DFT (PBEsol) predicts that rhombohedral RbScP2O7 (R3m, #160) has a volume of 15.1 Å^3/atom.
r²SCAN+rVV10 predicts that rhombohedral CsYTe2 (R3m, #160) has a volume of 39.0 Å^3/atom.
r²SCAN+rVV10 gives orthorhombic nickel dioxide (Pnnm, #58) a volume of 8.4 Å^3/atom.
rev-vdW-DF2 predicts that tetragonal lead monoxide (P4/nmm, #129) has a volume of 20.7 Å^3/atom. In experiments on it, the volume is 19.63 Å³/atom (78 K, diffraction).
DFT (PBEsol) gives rhombohedral La2Ge2Te (R-3m, #166) a volume of 27.0 Å^3/atom.
r²SCAN+rVV10 gives rhombohedral Pd3Cd2Se2 (R-3m, #166) a volume of 19.3 Å^3/atom.
DFT (r2SCAN) predicts that orthorhombic CsCd2 (Cmcm, #63) has a volume of 35.6 Å^3/atom.
r²SCAN+rVV10 gives ZrGeO4 (I41/a) a volume of 10.4 Å^3/atom. Measurements on it find a volume of 10.41 Å³/atom (diffraction).
DFT (r2SCAN) predicts that Ra3Au2 (C2/m) has a volume of 43.9 Å^3/atom.
DFT (r2SCAN) gives cubic Ca2PdH6 (Fm-3m, #225) a volume of 10.4 Å^3/atom.
DFT (r2SCAN) gives orthorhombic Ca2TiO4 (Pmc21, #26) a volume of 12.4 Å^3/atom.
r²SCAN+rVV10 predicts that orthorhombic TlIF4 (Immm, #71) has a volume of 18.4 Å^3/atom.
DFT (r2SCAN) predicts that trigonal RbSO3Br (P-3m1, #164) has a volume of 29.6 Å^3/atom.
DFT (r2SCAN) predicts that hexagonal CaRh6Sb4 (P-6m2, #187) has a volume of 18.1 Å^3/atom.
DFT (r2SCAN) predicts that cubic Na2TaAsO6 (Fm-3m, #225) has a volume of 10.8 Å^3/atom.
r²SCAN+rVV10 predicts that tetragonal rubidium tetrafluoroborate (I-42m, #121) has a volume of 17.0 Å^3/atom. In the lab, RbBF4 (Pnma) shows a volume of 15.61 Å³/atom (diffraction).